Calculated properties

Q: What does PET-MAD-S 1.6 (machine-learned potential) give for Al1 N1 ((10-10) biaxial strain, ε = +0.5%)?
A: The mean atomic volume is 10.5 A^3/atom.
Experimentally, unstrained Al1 N1 (P63mc) has a volume of 10.43 Å³/atom (diffraction).